As measured, Pb2FeTaO6 (alloy, R3m) has an ordered moment of 3.08 μB (for Fe, 10 K, neutron powder diffraction). DFT-r2SCAN predicts that Pb2FeTaO6 (P4/mmm) (remark: not the ground state) has an electronic density of states near the Fermi level (within about 0.4 eV) of 0.081 states/eV per atom, a spin polarization near EF of -43.78 % and a maximum site-projected spin moment of 3.861 Bohr magnetons.
DFT-r2SCAN gives Hf substituting for Y in YB6 (Pm-3m) (1 in 8) an electronic density of states near the Fermi level (within about 0.4 eV) of 0.118 states/eV per atom.